Computed values

| formula | space group | system | method | volume [Å^3/atom] | experiment |
|---|---|---|---|---|---|
| MgSr2Cl6 | C2/m, no. 12 | - | PBEsol | 24.6 | - |
| In6N4PAs | P3m1, no. 156 | -1% biaxial strain parallel to (0001) | PET-OMAD-S (machine-learned potential) | 18.6 | - |
| RuHf11 | Immm, no. 71 | -3.6% biaxial strain parallel to (010) | MACE-MPA-0 (machine-learned potential) | 21.0 | - |
| Ag5F4Br | I4/m, no. 87 | - | PET-MAD-S 1.6 (machine-learned potential) | 16.4 | - |
| SnPb5S3Te3 | P3m1, no. 156 | -1.2% uniaxial deformation along [0001] | PET-OMAD-S (machine-learned potential) | 28.9 | - |
| alpha-tin monoxide | - | -1.2% uniaxial deformation along [110] | LDA | 16.5 | unstrained SnO (P4/nmm): volume = 17.48 Å³/atom (diffraction) |
| Sc3Hf2N4 | R-3m | +1% uniaxial strain along [0001] | PET-OMat-S (machine-learned potential) | 13.1 | - |
| Mg6Si2NF | Fm-3m, no. 225 | +1.6% biaxial strain parallel to (111) | SG4 | 15.8 | - |